[DFT-PBE] cuprite (red copper oxide) (remark: without LO-TO splitting): top zone-centre optical mode = 614 cm^-1; vs experiment: highest zone-centre phonon = 605 cm⁻¹ (cuprite, single crystal, infrared reflectance with Kramers-Kronig transformation)